CsKS3 in Cmc21, orthorhombic; r2SCAN+rVV10; volume: 29.8 Å³ per atom
Y2Co3O8 in R-3m, rhombohedral; a learned potential, on a structure that the potential relaxed and DFT didn't; volume by a learned potential, on a structure that it relaxed and DFT didn't: 11.14 Å³ per atom; formation energy by a learned potential, on a structure that it relaxed and DFT didn't: -2.243 eV per atom; energy above rivals by a learned potential, on a structure that it relaxed and DFT didn't: 71 meV per atom
Zr5CuIn3 in P63/mcm, hexagonal; r²SCAN; volume: 21.4 Å³ per atom
zinc oxalate in P21/c, monoclinic; HSE; calculated band gap: 5.19 eV
VMoO3 in R-3; r2SCAN+U; volume: 11.0 Å³ per atom
PaOF3 in P4122, tetragonal; r²SCAN; net moment: 0.00 μB per atom
NaCl-type neodymium mononitride; HSE (remark: 4f levels left out); calculated least direct gap: 0.66 eV
Gd2NiO4 in I4/mmm, tetragonal; GGA-PBE; energy of formation: -2.63 eV per atom
BaBi4O6Br2 in I4/mmm, tetragonal; r2SCAN+rVV10; energy of formation: -1.54 eV per atom
RbCuZrS3 in Cmcm; r2SCAN+rVV10; calculated band gap: 0.82 eV [expt.: band gap = 1.44 eV (diffuse reflectance)]
lanthanum borate in Pnma, orthorhombic; HSE; volume: 12.4 Å³ per atom [expt.: volume = 12.52 Å³/atom (diffraction)]
KAg3Cu2S3 in P63/mcm; r2SCAN+rVV10; volume: 19.5 Å³ per atom
CaLu2HfO4F4 in I-4, tetragonal; r²SCAN; energy of formation: -3.99 eV per atom
Ac2MgO4 in I4/mmm, tetragonal; r²SCAN; volume: 14.7 Å³ per atom
NiPd2F6 in P-31m, trigonal; r2SCAN+U; density: 5.68 g/cm³; energy above competing phases: 51 meV/atom
Mg4Rh7P6 in Im-3m, cubic; GGA-PBE; volume: 14.5 Å³ per atom [expt.: volume = 14.18 Å³/atom (diffraction)]
TlMnCl3 in Pnma; PBEsol+DMFT at 600 K, paramagnetic; largest instantaneous local moment along one axis by DMFT: 4.88 μB; paramagnet's largest lasting local moment along one axis by DMFT: 4.9 μB; gap of the paramagnet by DMFT: 3.4 eV
Li2CdCl4 in Imma; r2SCAN+rVV10; net moment: 0.00 μB per atom
GdScWO6 in P21; r2SCAN+U; density: 6.97 g/cm³; energy above competing phases: 52 meV/atom
rubidium perchlorate in I41/amd, tetragonal; r²SCAN; calculated band gap: 6.39 eV
SrAlSnH in P3m1; HSE; calculated band gap: 1.02 eV
Eu3(BO3)2 in C2/m; r²SCAN; density: 6.64 g/cm³; energy above competing phases: 50 meV/atom; cohesive energy: 6.26 eV/atom; states at Fermi level: 0.16 per eV per atom [expt.: Eu3(BO3)2 (rhombohedral, R-3c): density = 6.31 g/cm³ (single crystal)]
GaMoO(AsO4)2 in P4cc; r2SCAN+U; calculated band gap: 3.05 eV
LaAc3Fe4O12 in P42/mmc, tetragonal; r2SCAN+U; density: 8.18 g/cm³